the (101) Zn8Ni4Ho surface in I4/mmm (no spin) was studied in r2SCAN, where its surface energy equals 1.6 J/m2.

The (001) surface of Hf4NiGe4 in C2/m (no spin) was studied in PBEsol, where its surface energy equals 1.8 J/m2.

Within r2SCAN, CaCs2Cl4 in I4/mmm is found to have a calculated least direct gap of 5.90 eV.

A Bi_Si center in MgAg2SiTe4 in I-42m was studied in r2SCAN+rVV10, against HSE06's band edges, where its defect's donor level, below the conduction-band bottom equals 1.32 eV, its defect's acceptor level, above the valence-band top equals 0.66 eV, its defect's deepest level, from the nearer band edge equals 0.66 eV, its peak of the defect's emission equals 0.65 eV and its defect's classical barrier to capture equals 0.85 eV.

Within r2SCAN, MgCuSn in F-43m is found to have a volume of 20 Å³/atom. When it is measured, the volume is 20.09 Å³/atom (diffraction).

Within r2SCAN, a V_Cd^{0} center in CaAl2Si2-type Cd2BaAs2 in P-3m1 is found to have a change of the net moment by a vacancy of 0.00 μB.

The (101) surface of PbMg8Be7Te16 in I-4 was studied in r2SCAN (remark: may be polar), where its surface energy equals 0.5 J/m2.

Within r2SCAN, the (010) Ga3NiHf2 surface in Cm (no spin) is found to have a surface energy of 1.8 J/m2.

Within HSE06, Zn4MgS5 in P3m1 is found to have a calculated band gap of 3.5 eV.

Within r2SCAN, Ba3P2Se4O4 in P-1 is found to have a formation energy of -2.2 eV/atom.

Within r2SCAN, the (010) ZnBa4O surface in Cmcm is found to have a surface energy of 0.3 J/m2.

the (001) MnSI surface in Pmmn was studied in r2SCAN+rVV10, where its surface energy equals 0.1 J/m2.

CaLiBr3 in P21/m was studied in r2SCAN+rVV10, where its density equals 3.29 g/cm³, its energy above competing phases equals 15 meV/atom and its cohesive energy equals 3.71 eV/atom.

Pd7Ca3B2 in R-3m was studied in r2SCAN, where its density equals 7.41 g/cm³, its energy above competing phases equals 22 meV/atom, its cohesive energy equals 4.60 eV/atom and its states at Fermi level equals 0.19 per eV per atom.

Li2PO2N in Cmc21 was studied in the study of doping limits (r2SCAN, against HSE06's band edges), where its n-type doping limit below the conduction-band bottom equals 2.78 eV and its p-type doping limit above the valence-band top equals 1.56 eV.

y-Y2Si2O7 was studied in r2SCAN+rVV10, where its calculated band gap equals 5.9 eV.

Within r2SCAN+U+rVV10, SrCuO4 in P-1 is found to have a net magnetic moment of 0.0 μB/atom.

The (011) surface of ScIn3Al8Sb12 in P1 was studied in r2SCAN, where its surface energy equals 0.6 J/m2.

InCd2AgS4 in I-42m was studied in r2SCAN+rVV10, where its shear modulus equals 15 GPa and its Young's modulus equals 41 GPa.

Within r2SCAN, Ga4Nb5 in P63/mcm is found to have an elongation of the equilibrium shape of 1, a flatness of the equilibrium shape of 1.02, a share of the equilibrium shape on its main form of face of 35 %, a mean surface energy of the equilibrium shape of 2.111 J/m², a formation energy of a 5 nm particle of -0.149 eV per atom and a sphericity of the equilibrium shape of 0.96.

Within r2SCAN, the (20-1) HgTa18Ge11 surface in C2 is found to have a surface energy of 1.7 J/m2.

Cu3AsTe4 in I-42m was studied in HSE06, where its calculated band gap equals 0.0 eV.

Within r2SCAN+rVV10, GaTeCl in Pnnm is found to have a net magnetic moment of 0.0 μB/atom.

the (021) monoclinic Cu2SiS3 surface was studied in r2SCAN+rVV10 (remark: may be polar), where its surface energy equals 0.7 J/m2.